ordered Mg0.5Zn0.5SiN2 (space group Pc), 5 GPa by r²SCAN+rVV10 → orientationally averaged effective hole mass (harmonic average) 1.117 mₑ
hexagonal cadmium(II) telluride by HSE06@PBE → calculated VBM–CBM gap 1.5 eV; vs measured: CdTe (P63mc): band gap = 1.47 eV (film, UV-Vis absorption)
InCuO (space group Aem2), -2% uniaxial strain along [100] by PBE → V/N 18 Å^3/atom
Cd2Pb3Se2Te3 (space group Cm) by B3LYP → calculated min. direct gap 2.126 eV
BaMnGe (space group P4/nmm), -0.8% biaxial strain in the (001) plane by PBE → V/N 29 Å^3/atom; vs measured: unstrained BaMnGe (P4/nmm): volume = 26.93 Å³/atom (diffraction)
Cs5RbI6 (space group P-3m1) by PBE+D3(BJ) → electron band mass 0.35 mₑ
MnFeAgO4 (space group Pnma) by r2SCAN → highest spin moment of any atom 3.880 μB
Cr2Fe2C (space group P4/mmm), +1% uniaxial strain along [001] by MACE-MPA-0 (machine-learned potential) → V/N 11 Å^3/atom
zinc-blende Si0.5Ge0.5 by PBE → calculated min. direct gap 1.908 eV
dinickel silicide (space group Fm-3m) by SevenNet-l3i5 (machine-learned potential) → shear modulus (VRH average) 48.88 GPa, VRH-averaged elastic modulus E 132.4 GPa, C11 205.8 GPa, C12 123.6 GPa, C44 54.92 GPa; vs measured: Ni2Si (Pnma): Young's modulus = 160.88 GPa
SrBaNI (space group R3m) by PET-OMAD-S (machine-learned potential) → B_0 39 GPa
Sn2PbSrO6 (space group Pmm2) by PBE (remark: doubtful) → orientationally averaged effective hole mass (harmonic average) 1.707 mₑ
Al4PAs3 (space group Pmm2), on the lattice of Ga4PAs3 by r2SCAN → elastic-constant Debye temperature T_D 437.6 K
Al2CoRu (space group P4/mmm) by PBEsol (remark: without LO-TO splitting) → highest optical phonon frequency at Γ 387 1/cm
Au2PdPt (space group P2/m) by PBEsol → distance from palladium to the closest atom in its first coordination shell 2.809 Å, maximum first-shell bond length around palladium 2.824 Å
ordered CdS0.5Se0.5 (space group P3m1), +1.5% [11-20] uniaxial strain by PBEsol → average transverse strain -0.551 %
GaAlNAs (space group P1), Cm site ordering, fraction of unlike pairs = 67% by PET-OMAD-S (machine-learned potential) → V/N 16 Å^3/atom
CGeSi14 (space group P-42m) by PET-OMAD-S (machine-learned potential) → B_0 96 GPa
alpha-dilithium oxide, biaxial ε_∥ = -1%, (111) plane by PBE+D3(BJ) → calculated min. direct gap 5.851 eV
SnCuO2, sheet by PBEsol → unit cell dimension a 3.781 Å, average nearest-neighbor distance ⟨d_NN⟩ 1.999 Å, thickness between the outermost atoms 1.528 Å, distance from copper to the closest atom in its first coordination shell 1.920 Å, maximum first-shell bond length around copper 1.920 Å
Ru2CeSi2 (space group I4/mmm), -3% [100] uniaxial strain by PBE (remark: doubtful) → DOS within ~0.2 eV of E_F 1.091 states/eV per atom, DOS spin polarization near E_F 27.05 %
ordered Mg0.6Zn0.4O (space group R-3m), 8 GPa by r²SCAN+rVV10 → calculated min. direct gap 3.387 eV
ordered Hf0.5Zr0.5N (space group P-6m2), -1.5% [1-100] uniaxial strain by PBEsol → average transverse strain 0.338 %
ordered Cd2Sn0.5Si0.5O4 (space group P2/m) by PBE → calculated VBM–CBM gap 0.5 eV
IrPtGeSi (space group Pm) by PET-OMAD-S (machine-learned potential) → V/N 15 Å^3/atom
ordered Zr0.5Ti0.5Ge (space group Pmmn) by r2SCAN (remark: doubtful: it includes the strain energy of another functional's geometry) → formation energy -0.6 eV atom⁻¹
ordered In0.5Ga0.25Al0.25N (space group Pm), +1% [010] uniaxial strain by r2SCAN → electron band mass 0.14 mₑ
ordered InP0.5As0.5 (space group I-42d) by PBE (remark: doubtful) → C44 34.32 GPa, ν_VRH 0.289, H_V (empirical estimate) 3.971 GPa, v_L (polycrystal) 4.220 km/s, speed of sound (shear waves, polycrystal) 2.298 km/s, elastic-constant Debye temperature T_D 251.4 K
ordered Hf0.25Zr0.75O2 (space group Cmmm) by PBEsol (remark: doubtful: it includes the strain energy of another functional's geometry) → configurational energy (Immm ordering taken as zero) 0.046 meV/atom
AlSr2SbO6 (space group Fm-3m) by PBE (remark: without LO-TO splitting) → highest optical phonon frequency at Γ 780 1/cm
VLiNCl (space group P-6m2) by LDA → net spin moment 0.1 μB/atom
Mn2CaO4 (space group C2/c) by WC+U → net spin moment 0.0 μB/atom